DFT results

MS2 run on trigonal Al3 In1 P2 Sb2 [P3m1, no. 156] finished: formation energy = -0.3 eV/atom
PBE0 run on triclinic Ge1 N8 Si3 Zn4 [P1, no. 1] finished: computed band-gap energy = 5.3 eV
DFT (PBEsol) run on rhombohedral Bi1 K1 O6 Sc2 [R3, no. 146], at 8 GPa finished: lowest zone-center optical phonon frequency (negative if imaginary) = 135.7 cm^-1, average high-frequency dielectric constant = 5.227, static refractive index n(0) averaged over directions = 2.286
HISS run on Ca4Pd [Pm-3m] finished: lowest zone-center optical phonon frequency (negative if imaginary) = 56.08 cm^-1
non-SCC DFTB (tight binding) run on monoclinic silica [C2, no. 5], +0.75% uniaxial strain along [100] finished: volume = 16 Å^3/atom [lab value: unstrained SiO2 (P3221): volume = 12.56 Å³/atom (diffraction)]
MACE-MPA-0 (machine-learned potential) run on hexagonal Ag5 In1 [P6̄2m, no. 189] finished: B_0 = 70 GPa
DFT (PBEsol) run on tetragonal Fe1 Ti5 [P4/mmm, no. 123] finished: density of states within about 0.2 eV of the Fermi energy = 1.197 states/eV per atom, G_Hill = 52.82 GPa, VRH-averaged elastic modulus E = 140.0 GPa, single-crystal elastic constant C11 = 247.6 GPa, single-crystal elastic constant C12 = 72.92 GPa, single-crystal elastic constant C13 = 101.0 GPa
PBEsol+DMFT run on CsVSe3 [C2221] finished: largest lasting magnetic moment of any d shell in the paramagnetic regime = 0.067 μB, largest instantaneous d-shell moment m_inst = 1.786 μB, quasiparticle mass enhancement = 1.057
DFT (PBEsol) run on orthorhombic H3 Na2 Rb1 [Immm, no. 71] (remark: doubtful) finished: electron effective mass m* = 0.65 m0
vdW-DF2 run on orthorhombic Br5 Cl1 Na2 V2 [Amm2, no. 38] (remark: not the ground state) finished: computed band-gap energy = 0.5 eV
DFT (r2SCAN) run on hexagonal C2 Cu1 Sn1 Zr4 [P6̄m2, no. 187] finished: density of states within about 0.2 eV of the Fermi energy = 0.644 states/eV per atom
DFT (PBEsol) run on PtPd5 [P-6m2], on the lattice of PtAg5 (remark: doubtful) finished: electron-phonon coupling strength λ = 0.905